Computed values

DFT (PBEsol) gives FeSi-type RuSi (P213) (-0.75% biaxial strain in the (111) plane) an energy relative to the unstrained structure of 2.170 meV per atom and an avg. in-plane stress (+ = tension) of -3.636 GPa.

MS1 predicts that TiHf2N (Cmmm, no. 65) has a volume of 16.2 Å³/atom.

WC gives D019 V3Sn (P63/mmc) a calculated E_gap of 0.00 eV. Experiment gives V3Sn (A15, Pm-3n) a band gap of 0 eV (a metal, no gap).

DFT (PBEsol) gives Ag2NiCo (P-6m2, no. 187) a compression modulus of 159 GPa.

rev-vdW-DF2 predicts that orpiment (As2S3) (+2% biaxial strain in the (010) plane, other dimensions held) has a calculated E_gap of 1.65 eV. In the lab, unstrained As2S3 (monoclinic, P21/c) shows a band gap of 2.5 eV.

DFT (PBEsol) gives V3Cr3Sb2 (R32) (at 10 GPa) a density of states within about 0.2 eV of the Fermi energy of 0.741 states/eV per atom.

r2SCAN meta-GGA gives cubic antiperovskite Ca3GeO (Pm-3m) (at 3 GPa) a volume of 20.1 Å³/atom. Experiment gives Ca3GeO (Pm-3m) at ambient pressure a volume of 21.14 Å³/atom (diffraction).

PET-OMat-S (machine-learned potential) gives Al3In4NAs6 (R3m, no. 160) a volume of 24.9 Å³/atom.

evGW0@r2SCAN gives MgAl10O16 (R3m) (+1.6% uniaxial strain along [1-100]) a calculated E_gap of 7.79 eV.

DFT-LDA gives Zn2Sr3P4 (C2/m, no. 12) (remark: without LO-TO splitting) an ω_max(Γ) of 420 cm-1.

MACE-MPA-0 (machine-learned potential) gives GaAlAu2Ba (Pmm2, no. 25) (+2.4% shear strain between [010] and [001]) an energy relative to the unstrained structure of 1.178 meV per atom and a shearing stress (τ) of 0.669 GPa.

PET-OMat-S (machine-learned potential) predicts that Pb8S5Se3 (Cm) (Cm order with 42% unlike pairs) has an E_form of -0.55 eV/atom.

DFT (PBEsol) gives Li6PO5I (F-43m, no. 216) (+2% biaxial strain in the (001) plane) a calculated direct gap Eg,dir of 5.136 eV.

r2SCAN meta-GGA gives In5N2P2Sb (R3m, no. 160) (at 2 GPa) a lattice parameter a of 3.930 Å, a lattice parameter c of 50.17 Å, a volumetric mass density of 5.832 g/cc, an average nearest-neighbor distance ⟨dNN⟩ of 2.341 Å, a shortest In–neighbor distance in the first coordination shell of 2.130 Å and a maximum distance from In to its first-shell neighbors of 2.528 Å.

HSE06 hybrid DFT gives Be2Hg2MgS5 (I-4m2, no. 119) (on the lattice of MgHg2Be2Se5) a calculated direct gap Eg,dir of 1.935 eV.

DFT-LDA gives Al4Ga2P5As (Cm, no. 8) (remark: doubtful: it includes the strain energy of another functional's geometry) an E_form of -0.51 eV/atom.

HSE06 hybrid DFT predicts that GaSb (P2/m) has a density of states within about 0.2 eV of the Fermi energy of 0.392 states/eV per atom and a ⟨vF⟩ of 12.33 10⁵ m/s.

r2SCAN meta-GGA predicts that Hg4Cd2Se3Te3 (P3m1, no. 156) has a G_Hill of 13.76 GPa, an aggregate Young's modulus Y (VRH) of 37.42 GPa, an elastic stiffness constant C11 of 67.61 GPa, an elastic stiffness constant C12 of 35.44 GPa, an elastic stiffness constant C13 of 30.59 GPa and an elastic stiffness constant C33 of 71.51 GPa.

r2SCAN meta-GGA gives IrBaSiO6 (P312, no. 149) (on the lattice of BaIrGeO6) a net magnetization of 0.32 μB per atom.

HSE06 hybrid DFT predicts that In3Ag4Y2 (P-3m1, no. 164) (remark: doubtful: it includes the strain energy of another functional's geometry) has an E_form of -0.35 eV/atom.

DFT (PBEsol) gives Bi2Sr5OSe (P4/mmm, no. 123) an elastic stiffness constant C33 of 81.90 GPa, an elastic stiffness constant C44 of 21.58 GPa, a Poisson's ratio (Voigt–Reuss–Hill average) of 0.234, a longitudinal sound velocity vl (polycrystalline) of 3.711 km s⁻¹, an aggregate shear-wave velocity VS of 2.186 km s⁻¹ and an elastic-constant Debye temperature TD of 228.9 K.

r2SCAN meta-GGA gives In3BN2P2 (P3m1, no. 156) (at 3 GPa) a lattice parameter a of 3.552 Å, a lattice parameter c of 12.16 Å, a volumetric mass density of 5.564 g/cc, an average nearest-neighbor distance ⟨dNN⟩ of 2.032 Å, a shortest B–neighbor distance in the first coordination shell of 1.536 Å and a maximum distance from B to its first-shell neighbors of 1.536 Å.

RPA@r2SCAN gives SrLi2O2 (P-3m1, no. 164) (remark: doubtful: it includes the strain energy of another functional's geometry) an E_form of -2.37 eV/atom.

HSE06 hybrid DFT predicts that Al2Sc3Lu3N (Fmm2, no. 42) has a density of states within about 0.2 eV of the Fermi energy of 0.726 states/eV per atom.